Calculated properties

DFT-r2SCAN run on PbCaZr2O6 (Cmmm, orthorhombic) finished: volume = 13.7 Å³ per atom
DFT-PBEsol run on CoPt (Pmma, orthorhombic) (remark: doubtful) finished: density = 16.32 g/cm³ [expt.: CoPt (phase not stated): density = 15.7 g/cm³ (X-ray density)]
DFT-r2SCAN run on Ta3Se2S4, two-dimensional structure (remark: doubtful: it includes the strain energy of another functional's geometry) finished: energy of formation = -1.12 eV per atom
DFT-PBE run on Hg3Cd3Sb4 (P-42m, tetragonal), under 6 GPa pressure (remark: doubtful) finished: density of states within about 0.2 eV of the Fermi level = 0.291 states/eV per atom
DFT-r2SCAN run on L10 NiPt (P4/mmm), spins alternating (110) planes finished: density of states within about 0.4 eV of the Fermi level = 1.144 states/eV per atom, largest spin moment on one atom = 0.742 μB [expt.: Ni0.5Pt0.5 (alloy, Fm-3m): ordered moment = 0.28 μB (for Ni, magnetic diffuse neutron scattering)]
LAK run on Ba4PdO6 (R-3c), +2.4% biaxial strain in the (10-10) plane, other dimensions held finished: hole mass (harmonic mean over directions) = 1.557 m_e, energy relative to the unstrained cell = 10.59 meV/atom, mean in-plane stress, positive in tension = 4.063 GPa
PET-OMat-S (machine-learned potential) run on NbVN2 (Pmm2, orthorhombic), ε_biax = +2.25% in the (001) plane, all other strains zero finished: energy relative to the unstrained cell = 24.26 meV/atom, mean in-plane stress, positive in tension = 16.50 GPa
MACE-MPA-0 (machine-learned potential) run on rock-salt mercury telluride (Fm-3m, cubic), starting from the halite prototype finished: volume = 29.5 Å³ per atom [expt.: HgTe (F-43m): volume = 34.01 Å³/atom (diffraction)]